With GGA-PBEsol, we obtain for CoPt3GeSi3 [Pm] ((010) biaxial strain, ε = -2%) a calculated band gap Eg of 0.00 eV.
With HSE03, we obtain for barium titanium sulfide (BaTiS3) [R3m] a calculated band gap Eg of 0.65 eV. In experiments on BaTiS3 (hexagonal room-temperature phase, P63cm), the band gap is 0.3 eV (300 K, scanning tunnelling spectroscopy).
With GGA-PBE, we obtain for wurtzite CdS [P6_3mc] ((0001) plane strained biaxially by +2%, remaining dimensions unchanged) a calculated band gap Eg of 1.02 eV. Experiment gives unstrained CdS (P63mc) a band gap of 2.42 eV (bulk).
Calculations on Li2P3 [C2/m] with GW (G0W0 from PBE) yield a calculated band gap Eg of 1.51 eV.